Computed values

GGA-PBEsol gives NbV2MoS6 in R3, rhombohedral a lattice constant a of 5.654 Å, a lattice constant c of 17.41 Å, a density of 4.995 g/cm³, a mean distance to the nearest neighbour of 2.356 Å, a shortest distance from Nb to its first shell of neighbours of 2.408 Å and a longest distance from Nb to its first shell of neighbours of 2.467 Å.
PBEsol+U predicts that NiO in R-3m, rhombohedral has a bulk modulus of 226 GPa. As measured, it has a bulk modulus of 170.99 GPa (trigonal, single crystal, 296 K, isothermal, Hill average, ultrasonic pulse).
GGA-PBE gives MgZrTa2O8 in Cm, monoclinic (+3% biaxial strain parallel to (001), zero out-of-plane strain) an electron effective mass of 1.54 m_e.
GGA-PBEsol predicts that corundum-type Ga2O3 (+1.5% [1-100] uniaxial strain, lateral dimensions fixed) has an energy relative to the unstrained cell of 2.365 meV/atom and a uniaxial stress, positive in tension of 5.524 GPa.
r²SCAN gives LiCaGa in P-6m2, hexagonal (-2.4% biaxial strain parallel to (0001), zero out-of-plane strain) a mean distance to the nearest neighbour of 2.871 Å, a shortest distance from Li to its first shell of neighbours of 2.710 Å and a longest distance from Li to its first shell of neighbours of 2.724 Å.
PBEsol+D3(BJ) predicts that ordered Hg0.5Zn0.5S in Cm, monoclinic (biaxially strained by +1.5% in the (010) plane) has a volume of 22 Å³/atom.
MACE-MPA-0 (machine-learned potential) gives rock-salt GaP in Fm-3m a shear modulus (Hill average) of 55.46 GPa, a Young's modulus (Hill average) of 138.4 GPa, an energy relative to the zinc blende structure of 355.0 meV/atom, a Poisson's ratio (Hill average) of 0.248, a longitudinal speed of sound in a polycrystal of 5.772 km/s and a transverse speed of sound in a polycrystal of 3.341 km/s. When GaP (F-43m) is measured, the shear modulus is 56.5 GPa, the Young's modulus is 142 GPa, the Poisson's ratio is 0.305 (298 K), the longitudinal speed of sound is 6.32 km/s (298 K) and the transverse speed of sound is 3.75 km/s.
GGA-PBEsol gives a freestanding sheet of Sb2Se2Te (ε_biax = +3% in plane) an energy relative to the unstrained cell of 13.58 meV/atom and a mean in-plane stress, positive in tension of 2.394 N/m.
r2SCAN+rVV10 gives Al3P2As in P3m1, trigonal an elastic Debye temperature of 497.9 K.
r²SCAN predicts that Sc2Co2N3Cl3 in P-6m2 (remark: not the ground state; doubtful: it includes the strain energy of another functional's geometry) has a formation energy of -0.8 eV/atom.
SCAN predicts that Ca2Hf2SnCl5 in Immm has a density of states within about 0.2 eV of the Fermi level of 0.283 states/eV per atom.
GGA-PBEsol gives La2CoO4 in I4/mmm, tetragonal a volume of 13 Å³/atom. In experiments on La2CoO4 (Cmce), the volume is 13.50 Å³/atom (diffraction).